Simulation summary

At the DFT-r2SCAN level, orthorhombic NbCrB$_{3}$ (Cmcm) shows a field gradient Vzz (Nb) of 4.88 ×10²¹ V/m², a field gradient's asymmetry (Nb) of 0.56, a quadrupole coupling size (Nb) of 37.8 MHz, a highest NQR line (Nb) of 6.13 MHz, a field gradient Vzz (Cr) of 2.44 ×10²¹ V/m² and a field gradient's asymmetry (Cr) of 0.99.
At the DFT-r2SCAN level, Sr2Pt3Zn6 (P-62m) shows a field gradient Vzz (Sr) of -1.68 ×10²¹ V/m², a field gradient's asymmetry (Sr) of 0.00, a quadrupole coupling size (Sr) of 12.4 MHz and a highest NQR line (Sr) of 2.06 MHz.
According to DFT-r2SCAN, monoclinic SrTiSiO$_{5}$ (C2/c) has a field gradient Vzz (Sr) of 10.5 ×10²¹ V/m², a field gradient's asymmetry (Sr) of 0.44, a quadrupole coupling size (Sr) of 77.7 MHz, a highest NQR line (Sr) of 12.7 MHz, a field gradient Vzz (Ti) of -10.2 ×10²¹ V/m² and a field gradient's asymmetry (Ti) of 0.28.
At the DFT-r2SCAN level, tetragonal Ni$_{5}$SnB (P4/mmm) shows a field gradient Vzz (Sn) of 0.48 ×10²¹ V/m², a field gradient's asymmetry (Sn) of 0.00, a field gradient Vzz (B) of 0.26 ×10²¹ V/m², a field gradient's asymmetry (B) of 0.00, a quadrupole coupling size (B) of 0.252 MHz and a highest NQR line (B) of 0.126 MHz.
At the r²SCAN+rVV10 level, monoclinic PtGe$_{2}$Te$_{2}$S$_{2}$ (C2/m) shows a field gradient Vzz (Ge) of -10.2 ×10²¹ V/m², a field gradient's asymmetry (Ge) of 0.28, a quadrupole coupling size (Ge) of 48.3 MHz, a highest NQR line (Ge) of 7.99 MHz, a field gradient Vzz (Te) of 19.2 ×10²¹ V/m² and a field gradient's asymmetry (Te) of 0.94.
At the DFT-r2SCAN level, Ti6NiGe2 (P-62m) shows a field gradient Vzz (Ni) of 8.44 ×10²¹ V/m², a field gradient's asymmetry (Ni) of 0.07, a quadrupole coupling size (Ni) of 33.1 MHz, a highest NQR line (Ni) of 16.6 MHz, a field gradient Vzz (Ge) of 8.75 ×10²¹ V/m² and a field gradient's asymmetry (Ge) of 0.01.
As measured, LaNbO4 (C2/c) has a field gradient asymmetry of 0.44 (for La, by nuclear magnetic resonance, on a powder) and a quadrupole coupling of 36 MHz (for La, for ¹³⁹La, by nuclear magnetic resonance, on a powder). According to DFT-r2SCAN, tetragonal lanthanum niobate (I4$_{1}$/a) has a field gradient Vzz (La) of -5.37 ×10²¹ V/m², a field gradient's asymmetry (La) of 0.00, a quadrupole coupling size (La) of 26.8 MHz, a highest NQR line (La) of 5.73 MHz, a field gradient Vzz (Nb) of 6.90 ×10²¹ V/m² and a field gradient's asymmetry (Nb) of 0.00.
At the DFT-r2SCAN level, Y8PtIn3 (P63mc) shows a field gradient Vzz (In) of -5.58 ×10²¹ V/m², a field gradient's asymmetry (In) of 0.88, a quadrupole coupling size (In) of 104 MHz and a highest NQR line (In) of 16.2 MHz.
At the r²SCAN+rVV10 level, triclinic C$_{17}$H$_{13}$FO$_{2}$ (P$\bar{1}$) shows a field gradient Vzz (F) of 27.3 ×10²¹ V/m² and a field gradient's asymmetry (F) of 0.18.
According to r²SCAN+rVV10, Eu2GeSe4 (P21) has a field gradient Vzz (Ge) of -1.30 ×10²¹ V/m², a field gradient's asymmetry (Ge) of 0.31, a quadrupole coupling size (Ge) of 6.14 MHz and a highest NQR line (Ge) of 1.02 MHz.
At the DFT-r2SCAN level, Ca3Pt4Si2 (C2/m) shows a field gradient Vzz (Si) of 3.17 ×10²¹ V/m² and a field gradient's asymmetry (Si) of 0.73.
According to DFT-r2SCAN, orthorhombic La$_{2}$Fe$_{25}$P$_{12}$ (Pbam) has a field gradient Vzz (La) of -5.48 ×10²¹ V/m², a field gradient's asymmetry (La) of 0.51, a quadrupole coupling size (La) of 27.3 MHz and a highest NQR line (La) of 5.68 MHz.
At the DFT-r2SCAN level, monoclinic CuAg$_{5}$ (Cm) shows a field gradient Vzz (Cu) of -0.23 ×10²¹ V/m², a field gradient's asymmetry (Cu) of 0.25, a quadrupole coupling size (Cu) of 1.22 MHz and a highest NQR line (Cu) of 0.617 MHz.
According to r²SCAN+U, Sr5FeMo4O15 (P1) has a field gradient Vzz (Fe) of 3.03 ×10²¹ V/m² and a field gradient's asymmetry (Fe) of 0.21.
At the DFT-r2SCAN level, orthorhombic Er$_{2}$HfS$_{5}$ (Pnma) shows a field gradient Vzz (Hf) of -10.1 ×10²¹ V/m², a field gradient's asymmetry (Hf) of 0.86, a quadrupole coupling size (Hf) of 825 MHz and a highest NQR line (Hf) of 163 MHz.
According to r²SCAN+U, triclinic MgMnF$_{5}$ (P$\bar{1}$) has a field gradient Vzz (Mg) of 1.40 ×10²¹ V/m², a field gradient's asymmetry (Mg) of 0.19, a quadrupole coupling size (Mg) of 6.75 MHz and a highest NQR line (Mg) of 2.01 MHz.
According to DFT-r2SCAN, orthorhombic BiP$_{2}$O$_{6}$ (Cmcm) has a field gradient Vzz (Bi) of -155 ×10²¹ V/m², a field gradient's asymmetry (Bi) of 0.23, a quadrupole coupling size (Bi) of 1577 MHz, a highest NQR line (Bi) of 262 MHz, a field gradient Vzz (P) of -7.64 ×10²¹ V/m² and a field gradient's asymmetry (P) of 0.29.
At the DFT-r2SCAN level, cubic Ba$_{3}$Ag$_{4}$Al$_{4}$ (I$\bar{4}$3m) shows a field gradient Vzz (Ba) of -14.9 ×10²¹ V/m², a field gradient's asymmetry (Ba) of 0.00, a quadrupole coupling size (Ba) of 85.1 MHz, a highest NQR line (Ba) of 42.5 MHz, a field gradient Vzz (Ag) of -8.46 ×10²¹ V/m² and a field gradient's asymmetry (Ag) of 0.00.
According to DFT-r2SCAN, cubic Rb$_{2}$AsF$_{6}$ (Fm$\bar{3}$m) has a field gradient Vzz (Rb) of 0.01 ×10²¹ V/m², a field gradient's asymmetry (Rb) of 0.00, a quadrupole coupling size (Rb) of 0.032 MHz, a highest NQR line (Rb) of 0.016 MHz, a field gradient Vzz (As) of 0.011 ×10²¹ V/m² and a field gradient's asymmetry (As) of 0.00.
According to r²SCAN+rVV10, orthorhombic AsPS$_{3}$ (Ima2) has a field gradient Vzz (As) of -19.4 ×10²¹ V/m², a field gradient's asymmetry (As) of 0.29, a quadrupole coupling size (As) of 146 MHz, a highest NQR line (As) of 74.1 MHz, a field gradient Vzz (P) of -5.00 ×10²¹ V/m² and a field gradient's asymmetry (P) of 0.78.
According to DFT-r2SCAN, orthorhombic LaYPtGa (Amm2) has a field gradient Vzz (La) of 6.51 ×10²¹ V/m², a field gradient's asymmetry (La) of 0.29, a quadrupole coupling size (La) of 32.4 MHz, a highest NQR line (La) of 6.89 MHz, a field gradient Vzz (Y) of 2.30 ×10²¹ V/m² and a field gradient's asymmetry (Y) of 0.64.
At the DFT-r2SCAN level, rhombohedral AgAuZn$_{6}$ (R$\bar{3}$) shows a field gradient Vzz (Ag) of 7.40 ×10²¹ V/m², a field gradient's asymmetry (Ag) of 0.02, a field gradient Vzz (Zn) of 3.38 ×10²¹ V/m², a field gradient's asymmetry (Zn) of 0.99, a quadrupole coupling size (Zn) of 9.98 MHz and a highest NQR line (Zn) of 2.64 MHz.
According to DFT-r2SCAN, monoclinic Na$_{4}$BeH$_{6}$ (Cc) has a field gradient Vzz (Be) of -0.099 ×10²¹ V/m², a field gradient's asymmetry (Be) of 0.81, a quadrupole coupling size (Be) of 0.127 MHz and a highest NQR line (Be) of 0.070 MHz.
According to r²SCAN+rVV10, monoclinic Rb$_{2}$Cu$_{2}$NpTe$_{4}$ (C2/m) has a field gradient Vzz (Rb) of -2.26 ×10²¹ V/m², a field gradient's asymmetry (Rb) of 0.04, a quadrupole coupling size (Rb) of 7.29 MHz, a highest NQR line (Rb) of 3.65 MHz, a field gradient Vzz (Cu) of -1.21 ×10²¹ V/m² and a field gradient's asymmetry (Cu) of 0.69.